κ-Fe3AlC [Pm-3m, no. 221] was studied in TPSS (remark: doubtful: it includes the strain energy of another functional's geometry), where its ΔHf equals -0.14 eV atom⁻¹.
Within vdW-DF, NbReS4 [P-6m2, no. 187] is found to have an electronic DOS in a window of about ±0.2 eV centered on the Fermi energy of 0.755 states/eV per atom.
Within DFT-PBEsol, LaLuAl2O6 [P4/mmm, no. 123] (remark: doubtful: it includes the strain energy of another functional's geometry) is found to have a ΔHf of -3.25 eV atom⁻¹.
Within DFT (LDA), a nanosheet of hafnium(IV) sulfide (HfS2) is found to have a calculated VBM–CBM gap of 1.14 eV.
Within DFT-r2SCAN, TiCu [C2/m, no. 12] (remark: doubtful: it includes the strain energy of another functional's geometry) is found to have a ΔHf of 0.02 eV atom⁻¹. In the lab, TiCu (P4/nmm) shows a formation enthalpy of -0.115 eV/atom (powder, calorimetry).
Within DFT-PBEsol, ScGa2N3 [Cm, no. 8] is found to have a ρ of 5.093 g/cm3, a mean nearest-neighbor separation of 1.966 angstrom, a unit-cell edge length a of 11.94 angstrom, a unit-cell parameter b of 3.288 angstrom, a c lattice constant of 7.750 angstrom and a ∠(a, c) of the conventional cell of 104.0 degrees.
ordered InSe0.5S0.5 [Pm, no. 6] was studied in PBE+D3(BJ), where its electron band mass equals 0.10 m0.
Within DFT-PBEsol, WGe2 [I4/mmm] is found to have a unit-cell edge length a of 3.306 angstrom, a c lattice constant of 8.195 angstrom, a ρ of 12.20 g/cm3, a mean nearest-neighbor separation of 2.677 angstrom, a shortest W–neighbor distance in the first coordination shell of 2.692 angstrom and a longest W bond length in the first coordination shell of 2.763 angstrom. As measured, it has a = 3.32, c = 8.192 Å (powder, diffraction) and a density of 12.1 g/cm³ (MoSi2 type, X-ray density, Ge-rich limit of homogeneity range, X-ray powder diffraction).
3R-calcium disilicide [R-3m, no. 166] (+2.4% (0001) biaxial strain) was studied in PET-OMat-S (machine-learned potential) (remark: without LO-TO splitting), where its top zone-centre optical mode equals 376 cm-1. Measurements on unstrained CaSi2 (layered Zintl phase, R-3m) find a highest zone-centre phonon of 415 cm⁻¹ (powder, Raman spectroscopy).
Within PET-MAD-S 1.6 (machine-learned potential), Ge2N2O [Cmc21, no. 36] (+0.5% (001) biaxial strain) is found to have a strain energy Es of 0.431 meV atom⁻¹ and a half-trace of the in-plane stress tensor (compression negative) of 0.978 GPa.
Within DFT (LDA), CsAgF2 [P4/mmm, no. 123] is found to have an electron band mass of 0.43 m0.
Within DFT-PBEsol, TiSi5C6 [P3m1, no. 156] is found to have a lowest ω_opt(Γ) (< 0 if imaginary) of 88.27 cm-1.
Within HSE06@PBE, BeCd3S2Se2 [P3m1] (+0.5% biaxial strain in the (11-20) plane) is found to have a calculated VBM–CBM gap of 1.74 eV.
TaWMo2P4 [Pmm2, no. 25] (+0.8% (001) biaxial strain) was studied in DFT-r2SCAN, where its electronic DOS in a window of about ±0.2 eV centered on the Fermi energy equals 0.360 states/eV per atom, its strain energy Es equals 2.714 meV atom⁻¹ and its half-trace of the in-plane stress tensor (compression negative) equals 3.715 GPa.
Within DFT-PBEsol, LaZnGa [P-6m2] is found to have a ΔHf of -0.51 eV atom⁻¹.
A nanosheet of In4TeSeS2 (uniaxially strained in-plane by -1%, normal to a shortest lattice vector) was studied in HSE06@PBE, where its calculated lowest direct bandgap equals 2.156 eV.
Within DFT-PBE, MgZnTi2O6 [C2/c, no. 15] (remark: doubtful) is found to have an orientationally averaged effective hole mass (harmonic average) of 4.123 m0.
Within DFT-PBEsol, cubic rubidium tin triiodide (remark: doubtful: the gap is so narrow that the bands may be crossed or inverted) is found to have a calculated lowest direct bandgap of 0.119 eV.
Mn2Fe2PdNi3 [P4mm, no. 99] (-0.75% strain applied along the [001] axis) was studied in PET-OMat-S (machine-learned potential), where its volume equals 12.4 Å³/atom.
Ru2PtNi2Si10 [R3m, no. 160] was studied in DFT-r2SCAN, where its volume equals 14.3 Å³/atom.
Within SevenNet-l3i5 (machine-learned potential), Al3PAsSb [Cm, no. 8] (+4.5% (001) biaxial strain) is found to have a strain energy Es of 29.60 meV atom⁻¹ and a half-trace of the in-plane stress tensor (compression negative) of 4.126 GPa.
Within DFT (LDA), CuCrTiS4 [Imma, no. 74] (+1% (100) biaxial strain, out-of-plane dimension fixed) is found to have a net magnetic moment μ of 0.42 μB per atom.
ordered In0.25Ga0.75Se [P3m1, no. 156] (+1.2% strain applied along the [11-20] axis) was studied in revPBE+D3(BJ), where its calculated lowest direct bandgap equals 0.461 eV.
Within DFT-PBEsol, Pb2RuTaO6 [P4/mmm, no. 123] (+1% strain applied along the [001] axis) is found to have a net magnetic moment μ of 0.10 μB per atom.